1. lithium iron nickel oxide Li2FeNiO4 (space group I-4m2, No. 119), ε_biax = -0.8% in the (110) plane: vdW-DF-cx density of states within about 0.2 eV of the Fermi level 0.621 states/eV per atom, spin polarisation near the Fermi level -50.68 %, largest spin moment on one atom 2.705 μB
2. SnSi3Ge4 (space group P-43m), +1% biaxial strain in the (001) plane: GFN1-xTB (tight binding) lowest optical phonon at the zone centre (negative if imaginary) 53.11 cm⁻¹
3. MgZnSiO4 (space group Imma), -1.2% uniaxial strain along [010]: PBEsol energy relative to the unstrained cell 1.157 meV/atom, uniaxial stress, positive in tension -3.048 GPa
4. SbB2N3 (space group Fmm2, No. 42): rev-vdW-DF2 formation energy -0.29 eV/atom
5. NiAs-type CuSn (space group P63/mmc): PET-OMAD-S (machine-learned potential) lowest optical phonon at the zone centre (negative if imaginary) 116.3 cm⁻¹
6. hafnium molybdenum oxide HfMoO5 (space group C2, No. 5), under an applied pressure of 2 GPa: PBEsol lattice constant a 12.83 Å, lattice constant b 4.838 Å, lattice constant c 5.530 Å, density 7.047 g/cm³, mean distance to the nearest neighbour 1.873 Å, shortest distance from O to its first shell of neighbours 1.755 Å
7. NaBiTe2 (space group P4/mmm): r²SCAN formation energy -0.52 eV/atom
8. niobium tungsten sulfide NbWS4, 2D sheet: PBE+SOC work function 5.88 eV
9. potassium indium telluride KInTe2 (space group I4/mcm, No. 140): PET-MAD-S 1.6 (machine-learned potential) volume 35.0 Å³/atom [observed: volume = 33.78 Å³/atom (296 K, diffraction)]
10. InGa3TeSe3 (space group P3m1): MACE-MPA-0+D3(BJ) (machine-learned potential) volume 27.0 Å³/atom
11. Al2TeSe (space group P3m1, No. 156): rev-vdW-DF2 electron effective mass 0.50 m_e
12. HfVSiGe (space group Pmm2), +3.6% biaxial strain in the (001) plane, other dimensions held: r²SCAN density of states within about 0.2 eV of the Fermi level 0.519 states/eV per atom
13. NaBaZrBiO6 (space group P42/mmc, No. 131): PBE energy relative to the F-43m order 0.548 meV/atom
14. tantalum niobium carbide TaNb2C3 (space group Immm, No. 71): optB88-vdW density of states within about 0.2 eV of the Fermi level 0.337 states/eV per atom
15. HgMoNSb (space group P3m1, No. 156): PBE formation energy 0.56 eV/atom
16. indium gallium sulfide InGaS2 (space group P63mc, No. 186): LDA (remark: doubtful: it includes the strain energy of another functional's geometry) formation energy -0.67 eV/atom